Calculated properties

FeNi<sub>2</sub> in Cmcm; r²SCAN; net spin moment: 1.47 μ_B/atom [experiment: FeNi2 (alloy, Fm-3m): saturation moment per atom 1.444 μB (2 K, SQUID)]
SrMg<sub>4</sub>Pd in Pmma; r²SCAN; per-atom electron population of the occupied Pd(4d) states: 9.7; normalized first moment of the occupied Pd 4d projected density of states about E<sub>F</sub>: -3.28 eV
MnNbS<sub>5</sub> in P2<sub>1</sub>/m; r²SCAN+rVV10; density of electronic states at ε<sub>F</sub>: 0.38 per eV per atom
LaRu<sub>4</sub>B<sub>4</sub> in P4<sub>2</sub>/n; r²SCAN; free-carrier plasma frequency: 2.23 eV; rms electron group velocity at E<sub>F</sub>: 1.78 ×10⁵ m/s; product of resistivity and mean free path: 18.9 ×10⁻¹⁶ Ω m²; lowest Drude plasma frequency: 2.06 eV; ħω_p (max): 2.55 eV; resistivity–mean free path product along the best axis: 14.5 ×10⁻¹⁶ Ω m²